Calculated properties

titanic chloride [#14] by LDA → lattice constant a 9.236 Å, lattice constant b 6.199 Å, lattice constant c 9.250 Å, cell angle β 102.45 degrees
Pb₇O₄(BO₃)Br₃ [#15] by MS2 → lattice constant a 16.254 Å, lattice constant b 8.926 Å, lattice constant c 21.328 Å, cell angle β 97.45 degrees
thorium oxysulfide [#129], on the r2SCAN structure by G0W0 and the Wannier-Mott model, for the lowest exciton, which may be dark or indirect (remark: with the binding by the Wannier–Mott model) → calculated optical gap 2.55 eV; vs experiment: band gap = 2.22 eV (single crystal, single-crystal optical absorption)
zircon-type lutetium orthovanadate [#141] by SCAN → formation energy -3.26 eV per atom